Simulation summary

According to DFT (r2SCAN), monoclinic Au$_{2}$AgCu$_{2}$Pd$_{2}$ in C2/m, #12 has a second-order elastic constant C$_{44}$ of 63.5 GPa, a second-order elastic constant C$_{55}$ of 40.2 GPa, a second-order elastic constant C$_{66}$ of 43.8 GPa, a second-order elastic constant C$_{15}$ of -17.5 GPa, a second-order elastic constant C$_{25}$ of -8.4 GPa and a second-order elastic constant C$_{35}$ of 30.7 GPa.
According to r2SCAN+rVV10, monoclinic C$_{5}$H$_{8}$N$_{2}$ in P2$_{1}$/c, #14 has a volume of 9 Å³ per atom. When it is measured, the volume is 9.14 Å³/atom (200 K, diffraction).
At the DFT (r2SCAN) level, monoclinic TiCr$_{2}$Na$_{2}$Se$_{6}$ in C2/m, #12 shows a net magnetization of 0.28 T.
According to r2SCAN+rVV10, monoclinic Sn$_{2}$SiSe$_{4}$ in P2$_{1}$/m, #11 has an energy separation ΔE to the next valence band of 0.17 eV.
At the r2SCAN+rVV10 level, hexagonal Bi$_{2}$CuPdBa$_{2}$ in P-6m2, #187 shows a 450 nm reflectance of 30 %, a 550 nm reflectance of 43 %, a 633 nm reflectance of 40 % and a 650 nm reflectance of 40 %.
At the r2SCAN+rVV10 level, monoclinic Pu$_{2}$ThRb$_{3}$Se$_{6}$ in C2/m, #12 shows a Th 6d contribution to N(E$_{F}$) in states per eV per Th atom of 0.37, a Th 5f contribution to N(E$_{F}$) in states per eV per Th atom of 0.12, a Pu 6d contribution to N(E$_{F}$) in states per eV per Pu atom of 0.17, a Pu 5f contribution to N(E$_{F}$) in states per eV per Pu atom of 3.84 and a Se 4p contribution to N(E$_{F}$) in states per eV per Se atom of 0.034.
At the DFT (r2SCAN) level, orthorhombic GaNi$_{4}$La in Cmmm, #65 shows a second-order elastic constant C$_{44}$ of 43.1 GPa, a second-order elastic constant C$_{55}$ of 87.8 GPa and a second-order elastic constant C$_{66}$ of 45.2 GPa.
According to DFT (r2SCAN), tetragonal IrRhTiGe in I-4m2, #119 has a total DOS at the Fermi energy calculated with SOC of 0.17 per eV per atom.